MgSnSb$_2$ (space group I$\bar{4}$2d); HSE06+D3; theoretical electronic band gap 1.25 eV
NiMnIn$_2$O$_6$ (space group P2$_1$/c); r2SCAN+U; largest atom-resolved magnetic moment 2.74 μB; net magnetization 0.56 T; FM stabilisation energy against the most favourable competing order 9 meV per magnetic atom [experiment: ordered moment = 3 μB (for Mn, 1.5 K, neutron powder diffraction)]
vanadyl phosphate (VO(PO$_4$)) (space group Imm2); r²SCAN; net spin moment 0.00 μB/atom
Ba$_2$MoO$_5$ (space group P2$_1$2$_1$2$_1$); r2SCAN+U; K$_0$ 70 GPa